Simulation summary

Formula & Symmetry & Case & Method & Remark & Result & experimental value \\
\hline
zinc-blende MnS & - & - & rev-vdW-DF2 & - & TO phonon at Γ 296 cm⁻¹ & - \\
tetragonal YB$_{4}$ & No. 127 & single point on the r2SCAN geometry & RPA & - & formation energy -0.64 eV per atom & formation enthalpy -0.5425 eV/atom (UB4 type, 298 K, reaction calorimetry with Pt) \\
cubic Na$_{2}$WO$_{4}$ & No. 227 & - & revPBE+D3 & of the electrons alone, at long wavelengths & refractive index 1.67; birefringence 0.000 & refractive index 1.679 (powder, at 589 nm, grain immersion) \\
monoclinic Pb$_{4}$FeSb$_{6}$S$_{14}$ & No. 14 & - & PBE+D3 & D3 may have made this false & volume 23.4 Å³ per atom & volume 24.27 Å³/atom (296 K, diffraction) \\